First-principles data

Sn4S2SeTe, 2D sheet
functional: SCAN
remark: doubtful: it relaxed to a cell whose proportions differ from the given one's by over 8%
computed bandgap energy: 1.2 eV

Al3GaP2As2 in No. 6
functional: GW (G₀W₀@PBE)
computed bandgap energy: 2.0 eV

GdRh3B in Pm-3m, +1.5% shear strain between [110] and [001]
functional: r2SCAN
electronic density of states near the Fermi level (within about 0.2 eV): 0.467 states/eV per atom
spin polarization near the Fermi level: 17.63 %
highest spin moment of any atom: 6.837 Bohr magnetons
energy difference ΔE with respect to the unstrained lattice: 0.765 meV per atom
shear stress: 1.099 GPa

copper(I) bromide-IV in No. 129
functional: LDA
V/N: 20 Å3/atom
experiment: CuBr (F-43m): volume 23.09 Å³/atom (diffraction)

SnCdCa2F8 in No. 99
functional: PET-MAD-S 1.6+D3(BJ) (machine-learned potential)
V/N: 14 Å3/atom

Al3Ga2As5 in No. 119, under biaxial strain of +0.8% in the (001) plane
functional: PBE
conduction-band effective mass: 0.07 m_e

VNb2HfO8 in No. 65
functional: optB86b-vdW
net magnetic moment μ: 0.2 μB/atom

Bi6Se2Te7 in No. 12
functional: rev-vdW-DF2
conduction-band effective mass: 0.10 m_e

cubic lead zirconate in No. 221, P = 12 GPa
functional: HSE06@PBE
computed lowest direct bandgap: 3.493 eV

titanium orthosilicate in No. 216
functional: GW (G₀W₀@LDA)
computed bandgap energy: 7.1 eV

SnAlCu3Ag3 in No. 6, under biaxial strain of +1.2% in the (001) plane
functional: PBE
V/N: 16 Å3/atom

WRu in P4/mmm
functional: PBE
electronic density of states near the Fermi level (within about 0.2 eV): 0.977 states/eV per atom
mean Fermi velocity ⟨v_F⟩: 6.033 10⁵ m/s

B3P2As in No. 119, [100] axis strained uniaxially by +0.5%
functional: MACE-MPA-0+D3(BJ) (machine-learned potential)
energy difference ΔE with respect to the unstrained lattice: 0.237 meV per atom
uniaxial stress σ (positive in tension): 1.226 GPa

Nb2TiN3 in No. 139, [110] axis strained uniaxially by -2%
functional: PBE
lattice constant a: 3.064 Å
unit-cell edge length c: 13.14 Å
mass density: 7.424 g/cm³
average nearest-neighbor distance: 2.129 Å
shortest N nearest-neighbour distance: 2.115 Å
d_max from N to its first coordination shell: 2.237 Å

orthorhombic PtSi in Pnma, -2.4% biaxial strain in the (001) plane
functional: PBE
lattice constant a: 5.523 Å
length of lattice vector b: 3.538 Å
unit-cell edge length c: 6.141 Å
mass density: 12.35 g/cm³
average nearest-neighbor distance: 2.428 Å
shortest Si nearest-neighbour distance: 2.428 Å
experiment: PtSi (Pnma): a = 5.61, b = 3.6, c = 5.95 Å (powder, X-ray diffraction, on the paper's own axes); unstrained PtSi (Pnma): density 12.4 g/cm³ (300 K)

Fe3Ni2 in P4/mmm
functional: LDA
net magnetic moment μ: 1.0 μB/atom
experiment: Fe0.6Ni0.4 (alloy, Fm-3m): saturation moment per atom 1.8 μB (experimental value quoted from Swartzendruber et al.)

Ti3Hf2N5 in No. 139
functional: PBEsol
lattice constant a: 3.074 Å
unit-cell edge length c: 21.72 Å
mass density: 9.231 g/cm³
average nearest-neighbor distance: 2.122 Å

GaInZn3O6 in No. 160, [1-100] axis strained uniaxially by +1.2%
functional: PET-OMat-S+D3(BJ) (machine-learned potential)
energy difference ΔE with respect to the unstrained lattice: 0.731 meV per atom
uniaxial stress σ (positive in tension): 1.651 GPa

ZrTiVN3 in P3m1, -1% biaxial strain in the (11-20) plane
functional: PBEsol
strain perpendicular to the (11-20) plane: 0.784 %

TaTiHfN3 in No. 156
functional: LDA
V/N: 10 Å3/atom

Si4CGe3 in No. 38, [010] axis strained uniaxially by +0.8%
functional: PBEsol
computed bandgap energy: 0.0 eV

iron palladium in No. 166
functional: PBE
V/N: 14 Å3/atom

CsGeI2Br in No. 47, under biaxial strain of -1% in the (001) plane
functional: PBEsol
conduction-band effective mass: 0.19 m_e

In3AlAs4 in R3m
functional: PBEsol
mass density: 5.190 g/cm³
average nearest-neighbor distance: 2.565 Å
lattice constant a: 4.234 Å
unit-cell edge length c: 41.50 Å
avg. NN distance at the As site (4 neighbors): 2.594 Å